DFT results

Q: What does PBEsol+U give for a Cu-for-Ni substitution in nickelous oxide (NiO) (R-3m) (1-in-14 replacement)?
A: The theoretical widest gap near the Fermi level is 2.067 eV and the theoretical gap between filled and empty levels is 0.000 eV.
In the lab, undoped NiO (R-3m) shows a band gap of 3.5 eV (4 K, optical reflectivity).

Q: What does LDA give for rhombohedral lithium metaniobate (R3c)?
A: The theoretical widest gap near the Fermi level is 3.388 eV and the theoretical gap between filled and empty levels is 3.388 eV.
In experiments on it, the optical gap is 3.8 eV (single crystal, onset of fundamental absorption, approximate).

Q: What does r²SCANh give for a neutral Zn-on-Te antisite (2-fold site) in Hg2ZnTe3 (C2) (24 atoms/cell)?
A: The theoretical widest gap near the Fermi level is 1.099 eV and the theoretical gap between filled and empty levels is 1.099 eV.

Task: estimate the HSE06@PBE result for a neutral native I interstitial in ZnZrI6 (R3) (32 atoms/cell) (remark: doubtful).
Answer: theoretical widest gap near the Fermi level 0.990 eV

Task: estimate the PBE+D3 result for In substituting for Si (6-fold site) in gamma-Si3N4 (Fd-3m) (1 in 12).
Answer: theoretical widest gap near the Fermi level 1.912 eV and theoretical gap between filled and empty levels 0.000 eV
In the lab, undoped Si3N4 (Fd-3m) shows a band gap of 5.05 eV.

Q: What does AM05 give for a Sb-for-Pb substitution (site 1 of 3) in ordered PbS0.2Se0.8 (C2/m) (1-in-15 replacement)?
A: The theoretical widest gap near the Fermi level is 0.270 eV and the theoretical gap between filled and empty levels is 0.000 eV.

Task: estimate the PBE0@PBE result for a neutral As-on-Al antisite in ordered AlAs0.25P0.75 (P-43m) (32 atoms/cell) (remark: doubtful).
Answer: theoretical widest gap near the Fermi level 1.103 eV

Task: estimate the LDA result for Ag substituting for Zn in Mg3ZnO4 (Pm-3m) (1 in 4).
Answer: theoretical widest gap near the Fermi level 1.104 eV and theoretical gap between filled and empty levels 0.000 eV

Task: estimate the PBE result for a neutral Zn vacancy in chalcopyrite zinc germanium diphosphide (32 atoms/cell).
Answer: theoretical widest gap near the Fermi level 1.119 eV and theoretical gap between filled and empty levels 0.000 eV
In experiments on undoped ZnGeP2 (chalcopyrite, I-42d), the band gap is 2.2 eV (0 K, direct).

Q: What does PBE+D3(BJ) give for delafossite copper indium oxide (R-3m)?
A: The theoretical widest gap near the Fermi level is 0.476 eV and the theoretical gap between filled and empty levels is 0.476 eV.

Q: What does HSE06@PBE give for a Bi-for-Mg substitution in MgAl2HfO6 (Imm2) (1-in-4 replacement)?
A: The theoretical widest gap near the Fermi level is 3.463 eV, the theoretical gap between filled and empty levels is 1.102 eV, the net spin moment of the cell is 1 μB and the largest spin moment on one atom is 0.216 μB.

Task: estimate the r2SCAN result for rhombohedral BaTiO3 (R3m).
Answer: theoretical widest gap near the Fermi level 2.691 eV and theoretical gap between filled and empty levels 2.691 eV
When BaTiO3 (tetragonal, P4mm) is measured, the band gap is 3.2 eV.

Q: What does HSE06 give for a Pt-for-Li substitution (2-fold site) in α-trilithium nitride (1-in-24 doping, with +1% equibiaxial strain parallel to (0001)) (remark: doubtful)?
A: The theoretical widest gap near the Fermi level is 0.681 eV.
Measurements on undoped Li3N (P6/mmm) find a band gap of 2.2 eV (300 K).

Task: estimate the LDA result for CaSeS (Cc).
Answer: theoretical widest gap near the Fermi level 0.609 eV and theoretical gap between filled and empty levels 0.609 eV

Task: estimate the PBEsol result for a neutral As vacancy in indium monoarsenide (InAs) (32 atoms/cell).
Answer: theoretical widest gap near the Fermi level 0.347 eV and theoretical gap between filled and empty levels 0.000 eV
In the lab, undoped InAs (zincblende, F-43m) shows a band gap of 0.36 eV (300 K, direct).

Task: estimate the PBE result for a neutral Sr vacancy in ordered Ba0.5Sr0.5F2 (R-3m) (24 atoms/cell).
Answer: theoretical widest gap near the Fermi level 6.857 eV and theoretical gap between filled and empty levels 0.000 eV

Q: What does r2SCAN give for a neutral Ge-on-Si antisite in ordered Si0.5Ge0.5 (R-3m) (64 atoms/cell)?
A: The theoretical widest gap near the Fermi level is 0.627 eV and the theoretical gap between filled and empty levels is 0.627 eV.
Experiment gives Si0.5Ge0.5 (alloy, amorphous) an optical gap of 1.45 eV (film, hydrogenated a-Si,Ge:H, about 50 at.% Ge, glow discharge, Tauc plot).

Q: What does HSE06 give for carborundum (SiC) (P3m1)?
A: The theoretical widest gap near the Fermi level is 2.667 eV and the theoretical gap between filled and empty levels is 2.667 eV.
When SiC (4H, P63mc) is measured, the band gap is 3.23 eV (300 K).

Task: estimate the HSE03 result for a neutral Sn-on-Si antisite (site 3 of 3) in SnGe2Si3N8 (Pm) (28-atom cell).
Answer: theoretical widest gap near the Fermi level 3.317 eV and theoretical gap between filled and empty levels 3.317 eV

Task: estimate the HSE06@PBE result for a neutral Ag-on-Na antisite in LiNaAg2O2 (C2/c) (24 atoms/cell).
Answer: theoretical widest gap near the Fermi level 1.942 eV and theoretical gap between filled and empty levels 1.942 eV

Task: estimate the PBEsol result for La substituting for Ca in CaF2 (Fm-3m) (1 in 8).
Answer: theoretical widest gap near the Fermi level 6.524 eV and theoretical gap between filled and empty levels 0.000 eV
In experiments on undoped CaF2 (Fm-3m), the band gap is 12.0 eV.

Q: What does LDA give for a Cl-for-Se substitution (site 2 of 6) in a sheet of ordered Zr0.75Hf0.25Se2 (1-in-24 replacement)?
A: The theoretical widest gap near the Fermi level is 0.964 eV and the theoretical gap between filled and empty levels is 0.000 eV.

Q: What does PBE+D3(BJ) give for GaB4P5 (Cm)?
A: The theoretical widest gap near the Fermi level is 0.600 eV and the theoretical gap between filled and empty levels is 0.600 eV.

Q: What does SCAN give for ordered Ga0.75Al0.25Sb (Pmm2)?
A: The theoretical widest gap near the Fermi level is 0.346 eV and the theoretical gap between filled and empty levels is 0.346 eV.

Task: estimate the r2SCAN result for a N-for-O substitution (site 1 of 4) in ordered Mg0.25Zn0.75O (P3m1) (1-in-16 replacement).
Answer: theoretical widest gap near the Fermi level 1.108 eV and theoretical gap between filled and empty levels 0.000 eV
Measurements on Mg0.25Zn0.75O (alloy, P63mc) find a band gap of 3.83 eV (film, optical absorption).

Task: estimate the PBE0 result for a neutral Sb vacancy in BiSbSe3 (R3m) (35-atom cell) (remark: doubtful).
Answer: theoretical widest gap near the Fermi level 0.895 eV and net spin moment of the cell 1 μB

Q: What does HSE06 give for Cd3BeS3Se (R3m)?
A: The theoretical widest gap near the Fermi level is 2.517 eV and the theoretical gap between filled and empty levels is 2.517 eV.

Q: What does GFN1-xTB (tight binding) give for 2H-tungsten(IV) selenide?
A: The theoretical widest gap near the Fermi level is 1.352 eV and the theoretical gap between filled and empty levels is 1.352 eV.
When it is measured, the band gap is 1.2 eV (2H).

Q: What does HSE06@PBE give for an Al-for-B substitution in InBP2 (P-4m2) (1-in-8 replacement)?
A: The theoretical widest gap near the Fermi level is 1.038 eV and the theoretical gap between filled and empty levels is 1.038 eV.

Q: What does PBE give for ordered Sn0.75Ge0.25O2 (Pmmm)?
A: The theoretical widest gap near the Fermi level is 0.449 eV and the theoretical gap between filled and empty levels is 0.449 eV.

Q: What does PBE give for a neutral Pt vacancy in TiPtSi (I-4m2) (biaxially strained by -0.8% in the (001) plane (ordered-cell indices), supercell of 24 atoms)?
A: The theoretical widest gap near the Fermi level is 0.597 eV and the theoretical gap between filled and empty levels is 0.597 eV.

Q: What does revTPSS give for ordered Ge1.5Si1.5N4 (Imm2)?
A: The theoretical widest gap near the Fermi level is 2.123 eV and the theoretical gap between filled and empty levels is 2.123 eV.